Computed values

Task: estimate the r2SCAN result for TaMnCoAl (F-43m) (+2.4% biaxial strain parallel to (110), zero out-of-plane strain).
Answer: calculated lowest direct bandgap 0.433 eV

Task: estimate the HSE06 result for α-GeSe (Pnma) (+3% biaxial strain in the (001) plane).
Answer: calculated lowest direct bandgap 1.476 eV
Experimentally, unstrained GeSe (Pnma) has a smallest direct gap of 1.15 eV (single crystal, room-temperature absorption).

Task: estimate the GW (G₀W₀@PBE) result for Li3N (P6/mmm) (-1% biaxial strain in the (0001) plane).
Answer: calculated lowest direct bandgap 2.003 eV

Task: estimate the vdW-DF3-opt1 result for Hf2PtS6 (P-3m1).
Answer: calculated lowest direct bandgap 1.263 eV

Q: What does HSE06 give for La2CuP2O (C2/m)?
A: The calculated lowest direct bandgap is 0.501 eV.

Q: What does LC-ωPBE give for Sr2SnO4 (P4_2/ncm) ((001) biaxial strain, ε = +2.4%)?
A: The calculated lowest direct bandgap is 9.838 eV.
In experiments on unstrained Sr2SnO4 (Cmce), the optical gap is 4.6 eV (roughly, at an unstated temperature, by optical absorption).

Task: estimate the DD-RSH-CAM result for LaAuTe2 (Pnnm).
Answer: calculated lowest direct bandgap 2.273 eV

Q: What does HSE06 give for C24H56BiI9N4 (P-1) (+3% uniaxial strain along [010])?
A: The calculated lowest direct bandgap is 2.866 eV, the direction-averaged hole mass m_h (harmonic mean) is 3.084 mₑ and the strain energy per atom is -0.002 meV/atom.
Experimentally, unstrained C24H56BiI9N4 (P-1) has an optical gap of 1.58 eV (absorption onset).

Q: What does LDA give for alpha-LiIO3 (uniaxially strained by +1% along [0001])?
A: The calculated lowest direct bandgap is 2.948 eV.

Q: What does GW (G₀W₀@r²SCAN) give for Se2I (C2/m)?
A: The calculated lowest direct bandgap is 1.467 eV.

Q: What does HSE06 give for BaHfSb2O8 (C2/m) (+1.5% biaxial strain parallel to (001), zero out-of-plane strain)?
A: The calculated lowest direct bandgap is 4.324 eV, the strain energy per atom is 2.641 meV/atom and the mean in-plane stress σ_∥ (positive = tensile) is 1.925 GPa.

Q: What does HSE06 give for ZnGaF5 (Immm) (uniaxially strained by -3% along [100])?
A: The calculated lowest direct bandgap is 6.753 eV and the uniaxial stress σ (positive in tension) is -6.915 GPa.

Q: What does HSE06+D3 give for C6Cl2N4S2 (P2_1/c) (external pressure of 2 GPa)?
A: The calculated lowest direct bandgap is 1.875 eV and the direction-averaged hole mass m_h (harmonic mean) is 3.006 mₑ.

Q: What does LDA+U give for CrF6 (R-3) (external pressure of 6 GPa)?
A: The calculated lowest direct bandgap is 1.992 eV.

Q: What does HSE06 give for Nb2MoO8 (Cmm2)?
A: The calculated lowest direct bandgap is 3.063 eV.

Q: What does r2SCAN give for PbMg2As2O8 (R-3)?
A: The calculated lowest direct bandgap is 4.701 eV.

Task: estimate the HSE06 result for Pb2CdSnS4 (P4mm) ((001) biaxial strain, ε = +1%).
Answer: calculated lowest direct bandgap 0.443 eV

Q: What does HSE06 give for ScGaB2O6 (R-3)?
A: The calculated lowest direct bandgap is 6.668 eV.

Task: estimate the r²SCAN0 result for Sc2Ti2O7 (Fd-3m).
Answer: calculated lowest direct bandgap 5.018 eV

Task: estimate the sX-LDA result for Al2Sn2O7 (C2/c).
Answer: calculated lowest direct bandgap 3.684 eV

Q: What does GW (G₀W₀@PBE) give for B1 PbS (+1% biaxial strain parallel to (110), zero out-of-plane strain)?
A: The calculated lowest direct bandgap is 0.828 eV.
Measurements on unstrained PbS (rocksalt, Fm-3m) find a smallest direct gap of 0.41 eV (300 K, direct).

Task: estimate the CAM-B3LYP+SOC result for C4H6N2Te2Ge (Pmmn).
Answer: calculated lowest direct bandgap 6.277 eV

Q: What does HSE06 give for As3InS6 (Cmc2_1)?
A: The calculated lowest direct bandgap is 1.883 eV.

Q: What does HSE06 give for MgZnGeSiAs4 (I-4) (+2.4% uniaxial strain along [110], other dimensions held)?
A: The calculated lowest direct bandgap is 1.535 eV, the strain energy per atom is 4.667 meV/atom and the uniaxial stress σ (positive in tension) is 2.736 GPa.

Task: estimate the HSE06 result for BiTlF6 (R-3).
Answer: calculated lowest direct bandgap 4.500 eV and direction-averaged hole mass m_h (harmonic mean) 1.230 mₑ

Task: estimate the r²SCANh result for Ag15P4S16Cl3 (I-43d) ((110) biaxial strain, ε = -1.5%).
Answer: calculated lowest direct bandgap 2.510 eV

Q: What does HSE06 give for Pb5Sn2Se2Te5 (R3m)?
A: The calculated lowest direct bandgap is 0.774 eV.

Task: estimate the HSE06+D3(BJ) result for C26H12S8 (P-1) (remark: doubtful: the cell may not be fully relaxed).
Answer: calculated lowest direct bandgap 2.113 eV

Task: estimate the HSE06 result for high-pressure clinoenstatite (MgSiO3).
Answer: calculated lowest direct bandgap 6.790 eV
Measurements on MgSiO3 (enstatite, Pbca) find a band gap of 8.8 eV (300 K, normal-incidence specular reflectance).

Q: What does HSE06+D3 give for CO2 (Pa-3) (external pressure of 1.5 GPa)?
A: The calculated lowest direct bandgap is 8.727 eV.

Task: estimate the HSE06+D3(BJ) result for C10H24P2O4 (C2/m) (uniaxially strained by -2% along [001]).
Answer: calculated lowest direct bandgap 5.134 eV

Q: What does PBEsol give for Cd3SSe2 (P3m1)?
A: The calculated lowest direct bandgap is 0.562 eV.